Computed values

GFN1-xTB (tight binding) run on Al3PAs2 [Imm2], +2% uniaxial strain along [010] finished: E_strained − E_unstrained = 2.201 meV/atom, σ_uniaxial (tensile > 0) = 1.621 GPa
MS2 run on alpha-cesium lead triiodide finished: heat of formation = -1.15 eV per atom; vs measured: CsPbI3 (Pnma): formation enthalpy -538.9 kJ/mol (solution calorimetry in DMSO)
EAM (force field) run on Ta2Co [I4/mcm], -2% biaxial strain in the (001) plane finished: E_strained − E_unstrained = 9.563 meV/atom, average in-plane stress (tensile positive) = -4.785 GPa
DFT-PBE run on monoclinic Al3Ga2InN6 [Cm], at 4 GPa finished: mean atomic volume = 11.6 A^3/atom
DFT-PBE run on trigonal AlGa2P3 [P3m1], sheared by +2.4% between the [11-20] and [1-100] axes finished: mean nearest-neighbour distance = 2.374 Å, shortest Al–neighbor distance in the first coordination shell = 2.372 Å, maximum distance from Al to its first-shell neighbors = 2.390 Å
GW (G0W0 from PBE) run on wurtzite AlN [P63mc] finished: theoretical VBM–CBM gap = 5.63 eV; vs measured: band gap 6.2 eV (adamantine, 300 K)
optB88-vdW run on tetragonal ordered Mg0.5Zn0.5O [I41/amd] finished: heat of formation = -2.49 eV per atom
DFT-PBEsol run on monoclinic FeMnB8 [P2/m] finished: total magnetic moment per atom = 0.05 μB/atom